crystal & space group & method & volume [Å³ per atom] & expt. \\
\hline
Fe3Mo2S3 & Imm2 & r2SCAN & 14.6 & - \\
tetragonal HgPb & #123 & r2SCAN & 27.4 & - \\
FeB-type lanthanum monosilicide & - & r2SCAN+rVV10 & 25.6 & volume 25.16 Å³/atom (diffraction) \\
tetragonal CsAl3 & #119 & r2SCAN & 28.0 & - \\